V2Fe3Co4 (C2/m) was studied in r2SCAN meta-GGA, where its average volume per atom equals 11.7 Å³/atom.
Within r2SCAN meta-GGA, Nb2NiP (#11) is found to have an average volume per atom of 14.4 Å³/atom.
YNiPuO6 (#163) was studied in r2SCAN+U, where its average volume per atom equals 13.0 Å³/atom.
Sc2FeZn6 (C2/m) was studied in r2SCAN meta-GGA, where its average volume per atom equals 15.9 Å³/atom.
Tl3AuO6 (#2) was studied in r2SCAN meta-GGA, where its average volume per atom equals 13.7 Å³/atom.
Sc4IrCu3 (#123) was studied in r2SCAN meta-GGA, where its average volume per atom equals 16.9 Å³/atom.
Within r2SCAN meta-GGA, Ca10Si3O12(SO4)3F2 (#174) is found to have an average volume per atom of 12.6 Å³/atom.
Within r2SCAN+rVV10, Ca3AlSb3 (#64) is found to have an average volume per atom of 30.2 Å³/atom.
ScVRh2Sb2 (#31) was studied in r2SCAN meta-GGA, where its average volume per atom equals 19.3 Å³/atom.
Within r2SCAN meta-GGA, Ta6Ga5 (#194) is found to have an average volume per atom of 16.9 Å³/atom.
Mg2Ir3P (R-3m) was studied in r2SCAN meta-GGA, where its average volume per atom equals 15.2 Å³/atom.
Within r2SCAN meta-GGA, LaAu3Zn2 (#63) is found to have an average volume per atom of 20.2 Å³/atom.
Within r2SCAN meta-GGA, orthorhombic Mn2B (Fddd) is found to have an average volume per atom of 9.2 Å³/atom. Measurements on Mn2B (I4/mcm) find a volume of 9.29 Å³/atom (diffraction).
C9H5F3Hg (#19) was studied in r2SCAN+rVV10, where its average volume per atom equals 11.7 Å³/atom.
Within r2SCAN meta-GGA, Sc2IrCuGa4 (#38) is found to have an average volume per atom of 16.2 Å³/atom.
Within r2SCAN meta-GGA, Sr2RhPt3Ga4 (#115) is found to have an average volume per atom of 19.4 Å³/atom.
Within r2SCAN+rVV10, Cs2SrBr2Cl2 (#139) is found to have an average volume per atom of 40.2 Å³/atom.
C9H10AgClN6O4 (#2) was studied in r2SCAN+rVV10, where its average volume per atom equals 11.0 Å³/atom.
CsTlTiI6 (#149) was studied in r2SCAN+rVV10, where its average volume per atom equals 47.9 Å³/atom.
Within r2SCAN meta-GGA, KNaAgPS4 (#82) is found to have an average volume per atom of 23.7 Å³/atom.
Within r2SCAN meta-GGA, RaV12S16 (#8) is found to have an average volume per atom of 18.2 Å³/atom.
Within r2SCAN meta-GGA, WMo2 (#2) is found to have an average volume per atom of 15.7 Å³/atom.
PdAuF6 (#2) was studied in r2SCAN meta-GGA, where its average volume per atom equals 13.7 Å³/atom.
La4Co3Al16 (P4/mmm) was studied in r2SCAN meta-GGA, where its average volume per atom equals 18.9 Å³/atom.